We ran HSE06@PBE on alpha-cristobalite silicon dioxide (space group P4_12_12) (uniaxial ε_[001] = -1.5%, ε⊥ = 0) and found that its calculated minimum direct band gap is 7.333 eV. In the lab, unstrained SiO2 (P42/mnm) shows an optical gap of 8.75 eV (single crystal, 290 K, optical absorption threshold).

When Cd2ZnSeTe2 (space group Imm2) (under biaxial strain of +1% in the (100) plane) is calculated with DFT-LDA, the calculated Eg is 0.41 eV.

We ran MS2 on SrNi2As2 (space group P4/nmm) (remark: doubtful: it includes the strain energy of another functional's geometry) and found that its heat of formation is -0.65 eV per atom.

We ran DFT (PBEsol) on ordered LaI1.5Br1.5 (space group P-6) and found that its electron effective mass m* is 1.77 mₑ.

When ordered InGa0.5Al0.5O3 (space group R3) (under biaxial strain of +1.6% in the (0001) plane) is calculated with DFT (PBEsol), the calculated Eg is 1.71 eV.

When Co4Ni3Cu (space group Pmmm) (P = 6 GPa) is calculated with DFT-LDA, the volume per atom is 9.9 Å3/atom.

When a 2D slab of ordered Hf0.5Zr0.5TeSe is calculated with DFT (PBE), the average nearest-neighbor distance ⟨dNN⟩ is 2.753 Å, the out-of-plane distance between the outermost atoms is 3.366 Å, the a-axis length is 3.872 Å, the b lattice parameter is 6.702 Å and the mean bond length between the Zr site and its 6 nearest neighbours is 2.809 Å.

We ran DFT (PBE) on Ti3GaN4 (space group Pm-3m) and found that its volume per atom is 9.8 Å3/atom.

We ran rigid-ion Morse (force field) on magnesium metasilicate (MgSiO3) (space group Cm) and found that its volume per atom is 10.1 Å3/atom. When MgSiO3 (Pbca) is measured, the volume is 10.39 Å³/atom (diffraction).

When YSc2N3 (space group P-3m1) is calculated with PET-MAD-S 1.6 (machine-learned potential), the heat of formation is -2.10 eV per atom.

We ran SevenNet-0 (machine-learned potential) on Sr2HfTaO6 (space group P4/mmm) and found that its volume per atom is 13.8 Å3/atom.

When GaBN2 (space group P3m1) is calculated with r2SCAN meta-GGA, the hole effective mass (harmonic mean over directions) is 0.716 mₑ.

When ZrTi2CoSi4 (space group Pm) is calculated with DFT (PBEsol), the heat of formation is -0.65 eV per atom.

We ran r2SCAN meta-GGA on AgCu2Sb (space group F-43m) (P = 4 GPa) and found that its volume per atom is 16.0 Å3/atom.

When Ga3P2As (space group Imm2) is calculated with r2SCANh, the calculated Eg is 2.10 eV.

We ran DFT (PBE) on Cu2Co3Ni3 (space group R-3m) (at 10 GPa) and found that its magnetization M is 0.81 μB per atom.